Calculated properties

According to PBE, SrBr$_{2}$ (Pnma) has a lattice parameter along the a axis of 11.52 Å, a unit-cell parameter b of 4.803 Å, a c-axis length of 7.868 Å, a D$_{calc}$ of 3.776 g/cm3, an average nearest-neighbor distance ⟨d$_{NN}$⟩ of 3.125 Å and a shortest interatomic distance of 3.095 Å. Measurements on SrBr2 (Pnma) find a = 11.42, b = 4.3, c = 9.2 Å (diffraction, on the paper's own axes). Measurements on SrBr2 (P4/n) find a density of 4216 kg/m³, or 4.216 g/cm³ (297 K). According to PBEsol, B2 MgSc has a lattice parameter along the a axis of 3.563 Å, a D$_{calc}$ of 2.542 g/cm3, an average nearest-neighbor distance ⟨d$_{NN}$⟩ of 3.086 Å and a shortest interatomic distance of 3.086 Å. In experiments on it, a = 3.597 Å (CsCl type, 298 K). At the PBE+D3(BJ) level, N substituting for S in CdI2-type HfS$_{2}$ (doped with 8.33% nitrogen and biaxially strained by +3% in the (0001) plane) shows a lattice parameter along the a axis of 3.706 Å, a c-axis length of 5.529 Å, a ⟨d$_{NN}$⟩ (dopant site, 3-fold coordination) of 2.059 Å and a per-atom volume change ΔV/V$_{0}$ of -2.762 %. According to r2SCAN+D3(BJ), Sn$_{2}$GeSe$_{6}$ (P-3m1) has a lattice parameter along the a axis of 3.752 Å and a c-axis length of 18.54 Å. According to PBEsol, ScTaO4 (Pc) has a lattice parameter along the a axis of 5.011 Å, a unit-cell parameter b of 5.074 Å, a c-axis length of 5.140 Å, a D$_{calc}$ of 7.464 g/cm3, an average nearest-neighbor distance ⟨d$_{NN}$⟩ of 1.998 Å and a lattice angle β of the conventional cell of 99.27 deg. At the PBE+D3(BJ) level, ordered GaTe$_{0.25}$Se$_{0.75}$ (P3m1) shows a lattice parameter along the a axis of 3.862 Å and a c-axis length of 15.99 Å. According to PBEsol, CaLi$_{2}$ (I4/mmm) has a lattice parameter along the a axis of 3.788 Å, a c-axis length of 11.34 Å, a D$_{calc}$ of 1.102 g/cm3, an average nearest-neighbor distance ⟨d$_{NN}$⟩ of 3.145 Å and a shortest interatomic distance of 2.996 Å. At the r2SCAN level, C substituting for B in AlB2-type YB$_{2}$ (dopant: C, 6.25%) shows a lattice parameter along the a axis of 3.269 Å, a c-axis length of 3.871 Å, a ⟨d$_{NN}$⟩ (dopant site, 3-fold coordination) of 1.868 Å and a per-atom volume change ΔV/V$_{0}$ of -1.676 %. At the PBE level, TiNb2CN2 (P-3m1) shows a lattice parameter along the a axis of 3.101 Å and a c-axis length of 7.624 Å. According to PBEsol, Hf$_{2}$TaC$_{3}$ (P-3m1) has a lattice parameter along the a axis of 3.212 Å, a c-axis length of 7.886 Å, a D$_{calc}$ of 13.53 g/cm3, an average nearest-neighbor distance ⟨d$_{NN}$⟩ of 2.260 Å and a shortest interatomic distance of 2.239 Å. According to PBE+D3(BJ), As substituting for Se (next to 3 Ta) in TaWS$_{2}$Se$_{2}$ (P3m1) (dopant: As, 25%) has a lattice parameter along the a axis of 3.233 Å, a c-axis length of 12.62 Å, a ⟨d$_{NN}$⟩ (dopant site, 3-fold coordination) of 2.788 Å and a per-atom volume change ΔV/V$_{0}$ of -1.569 %. According to PBE, Ga substituting for Zn in ordered Mg$_{0.8}$Zn$_{0.2}$O (R-3m) (substituted fraction x = 1/4) has a lattice parameter along the a axis of 3.032 Å, a c-axis length of 37.13 Å, a ⟨d$_{NN}$⟩ (dopant site, 6-fold coordination) of 2.167 Å and a per-atom volume change ΔV/V$_{0}$ of 1.279 %. According to rev-vdW-DF2, ordered MoS$_{0.5}$Se$_{1.5}$ (P3m1) has a lattice parameter along the a axis of 3.268 Å and a c-axis length of 12.85 Å. According to PBEsol, C substituting for N (next to 5 Hf and 1 V) in Hf$_{3}$VN$_{4}$ (Cmmm) (substituted fraction x = 1/16) has a lattice parameter along the a axis of 6.229 Å, a unit-cell parameter b of 8.849 Å, a c-axis length of 3.154 Å, a ⟨d$_{NN}$⟩ (dopant site, 6-fold coordination) of 2.190 Å and a per-atom volume change ΔV/V$_{0}$ of 0.554 %. According to r2SCAN, In3Al2P2As3 (Cm) has a lattice parameter along the a axis of 7.169 Å, a unit-cell parameter b of 4.139 Å and a c-axis length of 17.05 Å. At the LDA level, As substituting for Se in Mg$_{6}$S$_{5}$Se (P3m1) (substituted fraction x = 1/4) shows a lattice parameter along the a axis of 3.986 Å, a c-axis length of 19.65 Å, a ⟨d$_{NN}$⟩ (dopant site, 4-fold coordination) of 2.553 Å and a per-atom volume change ΔV/V$_{0}$ of 0.131 %. At the PBE level, Pb$_{3}$C$_{2}$Ge (C222$_{1}$) shows a lattice parameter along the a axis of 5.771 Å, a unit-cell parameter b of 16.84 Å, a c-axis length of 5.716 Å, a D$_{calc}$ of 8.588 g/cm3, an average nearest-neighbor distance ⟨d$_{NN}$⟩ of 2.410 Å and a mean interatomic distance between germanium and its 4 nearest neighbouring atoms of 2.685 Å. At the PBEsol level, Ruddlesden-Popper Sr$_{2}$TiO$_{4}$ shows a lattice parameter along the a axis of 3.879 Å, a c-axis length of 12.52 Å, a D$_{calc}$ of 5.061 g/cm3, an average nearest-neighbor distance ⟨d$_{NN}$⟩ of 2.101 Å and a shortest interatomic distance of 1.939 Å. In the lab, it shows a = 3.884, c = 12.6 Å (K2MgF4 type) and a density of 4.7 g/cm³. According to r2SCAN, B substituting for Be in BeF$_{2}$ (P6$_{2}$22) (substituted fraction x = 1/9) has a lattice parameter along the a axis of 4.865 Å, a c-axis length of 5.332 Å, a ⟨d$_{NN}$⟩ (dopant site, 4-fold coordination) of 1.414 Å and a per-atom volume change ΔV/V$_{0}$ of -0.225 %. According to PBEsol, RbZrFeAs2 (I-4m2) has a lattice parameter along the a axis of 4.196 Å, a c-axis length of 14.37 Å, a D$_{calc}$ of 5.021 g/cm3, an average nearest-neighbor distance ⟨d$_{NN}$⟩ of 2.786 Å and a shortest interatomic distance of 2.574 Å. At the r2SCAN level, Sb substituting for Te in ordered CdSe$_{0.75}$Te$_{0.25}$ (P4/mmm) (substituted fraction x = 1/4) shows a lattice parameter along the a axis of 4.098 Å, a c-axis length of 11.60 Å, a ⟨d$_{NN}$⟩ (dopant site, 6-fold coordination) of 2.916 Å and a per-atom volume change ΔV/V$_{0}$ of -0.243 %. According to PBE+D3(BJ), PbSnO$_{2}$ (P4/nmm) has a lattice parameter along the a axis of 3.926 Å and a c-axis length of 9.840 Å. At the PBE+D3(BJ) level, VSe$_{2}$ (P-3m1) (remark: not the ground state) shows a lattice parameter along the a axis of 3.300 Å, a c-axis length of 5.979 Å, a D$_{calc}$ of 6.151 g/cm3, an average nearest-neighbor distance ⟨d$_{NN}$⟩ of 2.473 Å and a mean layer spacing of 5.979 Å. In experiments on it, a = 3.355, c = 6.134 Å (CdI2 type). At the PBE level, Fe substituting for Ag in Ag (Fm-3m) (6.25% Fe) shows a lattice parameter along the a axis of 4.129 Å, a ⟨d$_{NN}$⟩ (dopant site, 12-fold coordination) of 2.888 Å and a per-atom volume change ΔV/V$_{0}$ of -1.335 %. According to r2SCAN, ordered Sc$_{0.75}$In$_{0.25}$N (P2/c) has a lattice parameter along the a axis of 5.561 Å, a unit-cell parameter b of 6.438 Å, a c-axis length of 5.581 Å and a lattice angle β of the conventional cell of 109.5 deg. According to PBEsol, ordered GaP$_{0.4}$As$_{0.4}$Sb$_{0.2}$ (Imm2) has a lattice parameter along the a axis of 4.004 Å, a unit-cell parameter b of 4.004 Å, a c-axis length of 28.28 Å, a D$_{calc}$ of 4.997 g/cm3, an average nearest-neighbor distance ⟨d$_{NN}$⟩ of 2.433 Å and a shortest interatomic distance of 2.392 Å. According to PBEsol, Bi substituting for Ti (site 2 of 2) in LiTi$_{2}$O$_{4}$ (Imm2) (substituted fraction x = 1/10) has a lattice parameter along the a axis of 3.808 Å, a unit-cell parameter b of 4.073 Å, a c-axis length of 9.463 Å, a ⟨d$_{NN}$⟩ (dopant site, 6-fold coordination) of 2.265 Å and a per-atom volume change ΔV/V$_{0}$ of 7.120 %. According to r2SCAN+D3(BJ), TaMo3S8 (Pmm2) has a lattice parameter along the a axis of 3.213 Å, a unit-cell parameter b of 12.21 Å and a c-axis length of 5.569 Å. At the PBE level, Sn$_{4}$Ge$_{2}$SeTe$_{5}$ (P3m1) shows a lattice parameter along the a axis of 4.370 Å and a c-axis length of 22.22 Å. According to PBEsol, Ga substituting for In in CuAu-ordered Al$_{0.5}$In$_{0.5}$As (P-4m2) (substituted fraction x = 1/8) has a lattice parameter along the a axis of 4.137 Å, a c-axis length of 5.847 Å, a ⟨d$_{NN}$⟩ (dopant site, 4-fold coordination) of 2.469 Å and a per-atom volume change ΔV/V$_{0}$ of -1.324 %. According to PBE+D3(BJ), ordered InSe$_{0.5}$S$_{0.5}$ (Cm) has a lattice parameter along the a axis of 16.57 Å, a unit-cell parameter b of 3.958 Å, a c-axis length of 12.25 Å, a D$_{calc}$ of 5.088 g/cm3, an average nearest-neighbor distance ⟨d$_{NN}$⟩ of 2.578 Å and a lattice angle β of the conventional cell of 123.9 deg. According to PBE+D3(BJ), ordered W$_{0.75}$Mo$_{0.25}$S$_{1.75}$Se$_{0.25}$ (P3m1) has a lattice parameter along the a axis of 3.167 Å and a c-axis length of 24.39 Å.